ScRhPtSn (I4̄m2) / r2SCAN+D3(BJ) / average volume per atom: 17 Å^3/atom
orthorhombic potassium niobate, Sn-on-Nb substitution, 1 of 8 replaced / MS0 (remark: doubtful: it includes the strain energy of another functional's geometry) / substitution energy E_sub: 6.1 eV
MgSnF6 (R-3), (11-20) surface, 13.3 Å film / r²SCAN / E_vac − E_CBM: 4.2 eV
Zr₃GeO₈ (I4̄2m) / r²SCAN / lattice constant a: 5.015 Å / lattice parameter c: 10.49 Å [observed: a = 5.005, c = 10.452 Å (diffraction)]
PdCoNiRhO₆ (R3) / GGA-PBEsol / maximum spin magnetic moment on a single atom: 1.252 μ_B / formation energy referenced to the R3 phases of PdCo₂RhO₆ and PdNi₂RhO₆: -15.99 meV per atom
La3PdSn3Ge2 (P31m), neutral Sn vacancy, 27-atom cell / HSE / near-Fermi-level density of states (DOS, window half-width ≈ 0.4 eV): 0.417 states/eV per atom
TiSnS₄ (P3m1), neutral Sn vacancy (site 2 of 2), 36-atom cell, μ_i = μ_i(pure element) / rev-vdW-DF2 (remark: doubtful) / formation enthalpy: 5.5 eV
Cd₄ZnSTe₄ (Cm), neutral Te vacancy (site 2 of 4), 30-atom cell, μ_i = μ_i(pure element) / GGA-PBEsol / formation enthalpy: 2.2 eV
In₃Ga₃SSe₅, Ge-on-Ga substitution (next to 1 In, 2 S and 1 Se) in a sheet, 1 of 9 replaced / HSE (remark: doubtful: the k-mesh, or the interpolation on it, may be too coarse) / workfunction: 5.0 eV
Co3Pd3Ni (R3m) / EAM (force field) / Voigt–Reuss–Hill shear modulus: 57.03 GPa / Hill Young's modulus E_H: 154.3 GPa / single-crystal elastic constant C11: 271.6 GPa / single-crystal elastic constant C12: 136.8 GPa / single-crystal elastic constant C13: 118.0 GPa / single-crystal elastic constant C33: 280.0 GPa
Li6Ac2AsP3 (Cm) / r²SCAN / bulk elastic modulus: 54 GPa
CaPb4S5 (I4/m), neutral Ca-on-Pb antisite, 40-atom cell, from the pure elements / LDA / formation enthalpy: -3.4 eV